Computed values

ordered In0.75Ga0.25P (#160) (-1.6% (0001) biaxial strain) was studied in LAK, where its computed minimum direct band gap equals 1.517 eV. Measurements on In0.75Ga0.25P (P63mc) find a band gap of 1.6 eV (nanostructure, 10 K, photoluminescence assigned to band-to-band emission).

B1 indium(III) nitride was studied in DFT (r2SCAN), where its computed minimum direct band gap equals 1.253 eV. Experiment gives InN (P63mc) a band gap of 0.7 eV (photoluminescence).

Within PW91, Ba2LaTaO6 (#12) (+1% (001) biaxial strain) is found to have a computed minimum direct band gap of 3.586 eV.

Within hybrid DFT (HSE06), ordered Si0.5Ge0.5O2 (#113) is found to have a computed minimum direct band gap of 4.629 eV.

An isolated sheet of MoTe2 (molybdenum(IV) telluride) (uniaxial ΔL/L0 = +4.5% along the in-plane direction orthogonal to a shortest lattice vector) was studied in HSE06@PBE, where its computed minimum direct band gap equals 1.487 eV.

Pb2AlNbO6 (P4/mmm) was studied in HSE06@PBE, where its computed minimum direct band gap equals 2.466 eV.

GeSiN2O (#8) (-1% (001) biaxial strain) was studied in HSE06@PBE, where its computed minimum direct band gap equals 5.285 eV.

YSc2Al2N5 (#44) was studied in r2SCAN+rVV10+SOC, where its computed minimum direct band gap equals 1.306 eV.

Cd2SnZnO4 (#38) (2 GPa) was studied in DFT-LDA, where its computed minimum direct band gap equals 1.633 eV.

Within r2SCAN+rVV10, baddeleyite-type TiO2 (P21/c) is found to have a computed minimum direct band gap of 2.734 eV. In experiments on TiO2 (anatase, I41/amd), the smallest direct gap is 3.5 eV.

An isolated sheet of WS2 (tungsten disulphide) (biaxially strained in plane by -0.8%) was studied in HSE06@PBE, where its computed minimum direct band gap equals 2.447 eV.

Within hybrid DFT (HSE06), HfNCl (R-3m) is found to have a computed minimum direct band gap of 3.697 eV. Measurements on HfNCl (R-3m) find a smallest direct gap of 4.0 eV (powder, optical spectroscopy).